Simulation summary

Si [P21/m] / PET-OMAD-S (machine-learned potential) / volume: 20.6 A^3/atom; vs observed: Si (Fd-3m): volume 20.02 Å³/atom (300 K, diffraction)
Ba3SrN4Cl2 [P1] / PBEsol / volume: 21.8 A^3/atom